{"formula": "Al3Cu", "sg": "C2/m", "xc": "EAM (force field)", "mean atomic volume [Å3/atom]": 15.5}
{"formula": "ordered In0.5Ga0.5P0.5As0.5", "sg": "P3m1", "case": "under biaxial strain of -2.4% in the (0001) plane", "xc": "LDA", "remark": "without LO-TO splitting", "top zone-centre optical mode [1/cm]": 336}
{"formula": "Ta4ZrC5", "sg": "C2/m", "case": "under biaxial strain of +2.4% in the (001) plane", "xc": "PBE", "density of states within about 0.2 eV of the Fermi energy [states/eV per atom]": 0.304}
{"formula": "ZrMn6O8", "sg": "R-3m", "xc": "PBE+U", "a-axis lattice constant [Å]": 6.413, "unit-cell edge length c [Å]": 15.55}
{"formula": "SrCdF4", "sg": "P4/nmm", "xc": "GLLB-SC", "conduction-band effective mass [m₀]": 0.75}
{"formula": "Al2Ga2B3As7", "sg": "I-4m2", "xc": "PBEsol", "conduction-band effective mass [m₀]": 0.30}
{"formula": "GeSi11", "sg": "Cm", "case": "-2.4% biaxial strain in the (001) plane, other dimensions held", "xc": "r2SCAN", "remark": "doubtful", "ΔE vs. the undeformed cell [meV/atom]": 17.98}
{"formula": "lithium chromium oxide", "sg": "C2/m", "xc": "HSE06", "calculated band gap [eV]": 4.73}
{"formula": "GaB2P3", "sg": "Cmc21", "case": "under biaxial strain of +1.2% in the (100) plane", "xc": "PBE", "ΔE vs. the undeformed cell [meV/atom]": 3.989, "avg. in-plane stress (+ = tension) [GPa]": 3.696}
{"formula": "GaScYN3", "sg": "C2/m", "xc": "r2SCAN", "heat of formation [eV/atom]": -1.38}
{"formula": "TiSiC2", "sg": "P3m1", "case": "-2.4% axial strain along [1-100] at fixed cross-section", "xc": "MACE-MPA-0 (machine-learned potential)", "ΔE vs. the undeformed cell [meV/atom]": 6.446, "uniaxial stress (tension positive) [GPa]": -7.262}
{"formula": "tetragonal SiS2", "sg": "I-42d", "case": "+1.6% biaxial strain in the (001) plane", "xc": "PBE", "remark": "without LO-TO splitting", "top zone-centre optical mode [1/cm]": 525, "observed": "unstrained SiS2 (bulk chain structure of edge-sharing tetrahedra, Ibam): highest zone-centre phonon = 630 cm⁻¹ (Raman)"}